DFT (PBEsol) gives BAlN2 [Pca21] an average volume per atom of 7.8 Å³ per atom. rev-vdW-DF2 predicts that AlSbSe2Te [P3m1] has an electronic DOS in a window of about ±0.2 eV centered on the Fermi energy of 0.048 states/eV per atom, a G_VRH of 18.44 GPa, a Young's modulus (Voigt–Reuss–Hill average) of 47.38 GPa, an elastic constant C11 of 81.14 GPa, an elastic constant C12 of 29.65 GPa and an elastic constant C13 of 16.61 GPa. r2SCAN meta-GGA predicts that Ge2Li [R-3m] has a bulk elastic modulus of 36 GPa. HSE06 hybrid DFT predicts that IrSn4 [P3_121] has a calculated band-gap energy of 0.00 eV. Measurements on IrSn4 (I41/acd) find a band gap of 0 eV (a metal, no gap). r2SCAN meta-GGA predicts that Br6GeSbTl [P312] has an orientationally averaged effective hole mass (harmonic average) of 0.556 m₀. r2SCAN meta-GGA predicts that CNb5Sn3 [P6_3/mcm] has an electronic DOS in a window of about ±0.4 eV centered on the Fermi energy of 0.563 states/eV per atom. DFT-LDA predicts that CISb [Pmmn] has an orientationally averaged effective hole mass (harmonic average) of 1.198 m₀. DFT-LDA gives As4Se7Sn [P-3m1] a calculated minimum vertical band gap of 0.287 eV. WC predicts that I3InK [R3] has a ΔH_f of -1.16 eV atom⁻¹. DFT-LDA predicts that Bi3In3Pd [I4mm] (remark: doubtful) has an electronic DOS in a window of about ±0.2 eV centered on the Fermi energy of 0.459 states/eV per atom. HSE06+D3 predicts that NiPt3S8 [R-3m] has an average volume per atom of 19.2 Å³ per atom. DFT (PBEsol) predicts that Ge2Pt3SiZr3 [P-62m] has a lowest zone-center optical phonon frequency (negative if imaginary) of 46.34 1/cm. MS-B86bl gives Cs2I6Th [Fm-3m] (remark: doubtful) an orientationally averaged effective hole mass (harmonic average) of 1.693 m₀. DFT (PBEsol) gives zinc-blende ZnS [F-43m] a ΔH_f of -0.83 eV atom⁻¹. As measured, it has a formation enthalpy of -205 kJ/mol, or -1.06 eV/atom (zincblende, 298 K). PET-OMat-S (machine-learned potential) predicts that GaIn4Zn3Zr8 [I4/mmm] has a ΔH_f of -0.33 eV atom⁻¹. r2SCAN+D3(BJ) gives AgC4N3 [Ima2] (-0.8% biaxial strain in the (010) plane) a ΔE vs. the undeformed cell of 0.356 meV per atom and an average in-plane stress (tensile positive) of -0.442 GPa.